DFT results

crystal, space group, case, theory, remark, result, experimental value
Ge2Se2SnTe(11-20) surface, P3m1, 4.2 Å film, GGA-PBE, -, conduction band minimum below the vacuum level 3.88 eV, -
C2SiW(11-20) surface, P3m1, 9.3 Å film, DFT-LDA, doubtful: it includes the strain energy of another functional's geometry, surface energy per unit area 2.35 J m-2, -
IrCoNiSi6, I4mm, "(100) surface, 5.7 Å film", GGA-PBEsol, -, nearest-neighbor distance averaged over all atoms 2.295 Å; vertical distance between the film's topmost and bottommost nuclei 3.943 Å; shortest nearest-neighbor distance 2.250 Å, -
OP2Zr6, C2/m, "neutral P-site vacancy, 27-atom cell, from the pure elements", GGA-PBEsol, -, ΔE_f 4.89 eV, -
wurtzite cadmium telluride, -, "neutral Cd-site vacancy, 36-atom cell", GGA-PBE, doubtful, net spin magnetic moment per cell 0.454 Bohr magnetons; largest on-site spin moment 0.068 Bohr magnetons, -
N4Ti3Zr(0 1 0) surface, C2/m, 6.1 Å film, GGA-PBEsol, -, work function 3.17 eV, -
N2NbTa(1 0 0) surface, Imm2, 5.9 Å film, GGA-PBEsol, -, DOS within ~0.2 eV of E_F 0.627 states/eV per atom, -
ScGe2InTe5, P3m1, "Sb substituting for Te (site 1 of 5), 20% Sb", r2SCAN+rVV10, "doubtful: the average over energy may be far from the value at the Fermi level itself, and can even change the other way", DOS within ~0.4 eV of E_F 0.345 states/eV per atom, -
zabuyelite (Li2CO3), C2/c, "(001) surface, 5.6 Å film", PBE0@PBE, -, ionization energy 7.89 eV, -
Ge2BiSbSe5, Cm, -, GGA-PBEsol, doubtful: the gap is so narrow that the bands may be inverted, hole effective mass m_h* harmonically averaged over directions 0.273 m_0, -
boron nitride (BN), -, "C incorporated on the N sublattice in a sheet, 1 in 16", GGA-PBEsol, -, conduction band minimum below the vacuum level 5.00 eV, -
europium(II) sulfide (EuS), Fm-3m, -, SevenNet-0 (machine-learned potential), -, formation energy from the elements -2.17 eV atom⁻¹, "formation enthalpy -443.5 kJ/mol, or -2.298 eV/atom"
Al4P3Sb, P1, "Ge incorporated on the P sublattice (site 2 of 3), 1 in 12", r²SCAN, -, lattice parameter along the a axis 3.982 Å; b-axis lattice constant 6.985 Å; c-axis length 6.913 Å; ⟨d⟩ from the doped site to its 4 NNs 2.430 Å; volume change per atom 0.756 %, -
SnSiGe2, R3m, "neutral Sn vacancy, 28-atom cell", PW91, -, DOS within ~0.4 eV of E_F 0.252 states/eV per atom, -
GaInN2, Cm, -, GGA-PBE, -, hole effective mass m_h* harmonically averaged over directions 0.202 m_0, -
C, Ia-3, -, DFT-LDA, -, calculated minimum direct band gap 2.521 eV, C (Fd-3m): smallest direct gap 7.3 eV (ultraviolet reflectance with Kramers-Kronig analysis)
Mg2Pb, Fm-3m, "(111) surface, 4.0 Å film", GGA-PBE, doubtful: the gap is so narrow that the bands may be crossed or inverted, calculated minimum direct band gap 0.057 eV, -
3R-MoSSe, R3m, "2D sheet, 1 layer", rev-vdW-DF2, doubtful, ionization energy 5.29 eV, -
CoRh(11-20) surface, P-6m2, 6.6 Å film, RPBE, -, work function 4.25 eV, -
AlAs3GaIn(0 1 0) surface, Imm2, 4.2 Å film, DFT-LDA, doubtful: it includes the strain energy of another functional's geometry, surface energy per unit area 0.65 J m-2, -
GeSb2Se4, R3m, "2D sheet, 1 layer", PET-OMat-S (machine-learned potential), doubtful: it includes the strain energy of another functional's geometry, formation energy from the elements -0.23 eV atom⁻¹, -
MoS2Te2W, P3m1, "neutral Mo-site vacancy, 24-atom cell, from the pure elements", PBE+D3(BJ), -, ΔE_f 4.12 eV, -
Al2BaSi2(0 1 0) surface, Pnma, 4.3 Å film, WC, -, conduction band minimum below the vacuum level 2.83 eV, -
Mg3O5Zn2, C2/m, -, DFT-LDA, doubtful: it includes the strain energy of another functional's geometry, formation energy from the elements -2.57 eV atom⁻¹, -